Simulation summary

Fe2Zr3Si4 in C2/m
functional: r2SCAN meta-GGA
volume: 15.3 Å^3/atom

PbFCl-type HoSF
functional: SevenNet-0 (machine-learned potential)
volume: 16.2 Å^3/atom
measured: volume = 16.11 Å³/atom (diffraction)

Ta₆SnPb in No. 210
functional: SevenNet-0 (machine-learned potential)
volume: 19.1 Å^3/atom

PtIrGeSi₃ in No. 8
functional: HSE06 hybrid DFT
volume: 15.9 Å^3/atom